Calculations on BaLa2In2S7 (Pbam) (on the r2SCAN structure) with G₀W₀@PBE yield a calculated energy band gap of 2.37 eV.

With an optimally tuned hybrid with spin-orbit coupling, we obtain for vacancy-ordered double perovskite rubidium hexabromostannate(IV) (Fm-3m) (on the r2SCAN+rVV10 structure) a calculated energy band gap of 3.51 eV.

As measured, Sr4V2O4(Se2O5)(SeO3)4 (Fdd2) has a volume of 14.90 Å³/atom (296 K, diffraction). Calculations on Sr₄V₂O₄(Se₂O₅)(SeO₃)₄ (Fdd2) with MS2 yield an average volume per atom of 15.2 A^3/atom.

With revPBE+D3, we obtain for Pd₂ZrGa (Fm-3m) an average volume per atom of 15.9 A^3/atom.

Experiment gives Pb7Bi4Se13 (C2/m) an optical gap of 0.23 eV (at an unstated temperature, by diffuse reflectance). With r2SCANh, we obtain for Pb7Bi4Se13 (C2/m) a calculated direct gap E_g^dir of 1.25 eV.

As measured, Mn3Al2Si3O12 (Ia-3d) has a volume of 9.79 Å³/atom (261 K, diffraction). With r2SCANh, we obtain for Mn₃Al₂Si₃O₁₂ (Ia-3d) an average volume per atom of 9.7 A^3/atom.

Calculations on tetragonal TlInTe2 (I4/mcm) with MS2 yield an E_f of -0.33 eV/atom.

Experiment gives TbVO4 (I41/amd) a volume of 13.58 Å³/atom (diffraction). With PBEsol, at 300 K with vibrations, on the crystal relaxed again in that, we obtain for TbVO4 (I41/amd) an average volume per atom of 13.4 A^3/atom.

In the lab, BaTiO3 (Pm-3m) shows a C44 of 119 GPa (cubic). With vdW-DF2, we obtain for cubic BaTiO3 (Pm-3m) an elastic stiffness c33 of 256 GPa, an elastic stiffness c44 of 116 GPa and an elastic stiffness c66 of 116 GPa.

In the lab, Y (P63/mmc) shows a bulk modulus of 41.2 GPa (CRC Handbook value). With HSEsol, we obtain for hcp yttrium (P6₃/mmc) a bulk modulus B of 43 GPa.

In experiments on Cr5B3 (I4/mcm), a = 5.46 Å (Cr5B3 type). With revPBE, we obtain for Cr₅B₃ (I4/mcm) a unit-cell parameter a of 5.457 Å and a lattice parameter c of 9.992 Å.

With optB88-vdW, we obtain for GdPdBi (F-43m) a bulk modulus B of 77 GPa.